formula, space group, case, method, result, expt.
GeSi₃C₃Sn, #8, +2% strain applied along the [100] axis, PBEsol, E_strained − E_unstrained 4.298 meV atom⁻¹; longitudinal stress in uniaxial tension (+) or compression (−) 5.026 GPa, -
ordered Hf₀.₁₂₅Ti₀.₈₇₅Si, #69, -, r2SCAN, maximum first-shell Ti–neighbour separation r_max 2.875 Å, -
HfZrTiSiO₈, #119, "+2% biaxial strain in (110), no Poisson relaxation", MACE-MPA-0 (machine-learned potential), E_strained − E_unstrained 13.53 meV atom⁻¹; mean in-plane normal stress in the tension-positive convention 8.768 GPa, -
Fe₅B₂Si, #140, -0.75% strain applied along the [001] axis, PBEsol, magnetization M 1.1 μB per atom, "unstrained Fe5B2Si (tetragonal Cr5B3-type, I4/mcm): saturation moment per atom 1.169 μB (powder, 10 K, M(H) magnetisation)"